Computed values

Calculations on hexagonal lanthanum(III) oxide (space group #191) (under biaxial strain of -1% in the (0001) plane) with DFT (PBEsol) yield an E_strain of 2.614 meV atom⁻¹ and an avg. in-plane stress (+ = tension) of -1.718 GPa.
With HSE06@PBE, we obtain for trigonal ordered In0.125Ga0.875P (space group #156) (under biaxial strain of +1% in the (0001) plane) a calculated direct band gap of 1.606 eV.
With GLLB-SC, we obtain for trigonal ordered BiTeCl0.5I0.5 (space group #156) a calculated direct band gap of 1.850 eV.
Calculations on orthorhombic NiFe2Mn (space group #47) with DFT (PBE) (remark: doubtful) yield a volume per atom of 11 Å3/atom.
With AM05, we obtain for rhombohedral cadmium zirconate (space group #161) (under biaxial strain of +0.5% in the (10-10) plane) a hole eff. mass (directional harmonic avg.) of 2.184 m_e, an E_strain of 0.508 meV atom⁻¹ and an avg. in-plane stress (+ = tension) of 1.221 GPa.
With DFT (PBE), we obtain for orthorhombic ZrHfPbBaO6 (space group #47) (remark: doubtful) a me* of 0.65 m_e.
Calculations on YSc2Ga2N5 (space group Imm2) (-0.8% uniaxial strain along [001]) with DFT-LDA yield a volume per atom of 11 Å3/atom.
With DFT (PBEsol), we obtain for rhombohedral Ca2BVO6 (space group #146) a calculated band gap of 2.9 eV.
Calculations on Sn3GeSi2N8 (space group Pm) (at 6 GPa) with DFT (r2SCAN) yield a lattice parameter b of 3.136 angstrom, an average nearest-neighbor distance ⟨dNN⟩ of 1.827 angstrom and a maximum distance from Si to its first-shell neighbors of 1.811 angstrom.
Calculations on orthorhombic ordered Hf0.25Zr0.25Ti0.5O2 (space group #21) (under biaxial strain of +2% in the (100) plane, other dimensions fixed) with DFT (PBE) yield an E_strain of 11.15 meV atom⁻¹ and an avg. in-plane stress (+ = tension) of 6.950 GPa.
With DFT (PBEsol), we obtain for trigonal indium(III) fluoride (space group #164) (at a pressure of 12 GPa) a lowest optical phonon frequency at Γ (imaginary shown as negative) of 151.4 cm⁻¹.
With DFT (r2SCAN), we obtain for HfSiO4 (space group I41md) a volume per atom of 10 Å3/atom. In experiments on HfSiO4 (I41/amd), the volume is 10.73 Å³/atom (diffraction).
With SevenNet-0 (machine-learned potential), we obtain for orthorhombic lanthanum borate (remark: without LO-TO splitting) a highest Γ-point phonon frequency of 1319 cm⁻¹.
Calculations on Ti3Nb2N5 (space group R-3m) (on the lattice of Hf3Nb2N5) with rev-vdW-DF2 yield a N(E) within ~0.2 eV of EF of 0.482 states/eV per atom.
Calculations on rhombohedral ordered AlP0.5Sb0.5 (space group #160) (under biaxial strain of -2.4% in the (11-20) plane, other dimensions fixed) with PET-OMAD-S (machine-learned potential) yield a lowest optical phonon frequency at Γ (imaginary shown as negative) of 57.54 cm⁻¹.
Calculations on orthorhombic Te3O4 (space group #47) with MACE-MPA-0+D3(BJ) (machine-learned potential) yield a volume per atom of 22 Å3/atom.
With PET-MAD-S 1.6 (machine-learned potential), we obtain for SnGe (space group P63mc) a ΔE relative to P2/c of -254.8 meV atom⁻¹.
Calculations on hexagonal In2ScP2Sb (space group #187) (at the lattice parameters of ScIn2P2As) with DFT-LDA yield a N(E) within ~0.2 eV of EF of 0.460 states/eV per atom.
Calculations on orthorhombic AlBN2 (space group #44) (+1.6% strain along [010], no Poisson relaxation) with PBE+D3(BJ) yield an E_strain of 0.272 meV atom⁻¹ and a uniaxial stress (+ tensile, − compressive) of 0.551 GPa.
Calculations on tetragonal NiPtCoFe3 (space group #99) (under biaxial strain of -1% in the (001) plane) with revPBE yield a magnetic moment per atom of 1.8 μB per atom.
With DFT (PBEsol), we obtain for NaAuC2N2 (space group R-3) (+1% biaxial strain in the (0001) plane, other dimensions held) a calculated direct band gap of 1.337 eV.
With r²SCAN+D3(BJ), we obtain for hexagonal barium disilicide (space group #191) (at a pressure of 2 GPa) a volume per atom of 24 Å3/atom. In the lab, BaSi2 (P6/mmm) at ambient pressure shows a volume of 26.87 Å³/atom (diffraction).
With PBE+D3(BJ), we obtain for rocksalt cesium chloride (space group #225) a volume per atom of 42 Å3/atom. Experiment gives it a volume of 43.24 Å³/atom (diffraction).
Calculations on monoclinic Bi2Sb2P3I3 (space group #8) (under biaxial strain of -0.5% in the (001) plane) with PBE+D3(BJ) yield a N(E) within ~0.2 eV of EF of 0.319 states/eV per atom, an E_strain of 0.221 meV atom⁻¹ and an avg. in-plane stress (+ = tension) of -0.271 GPa.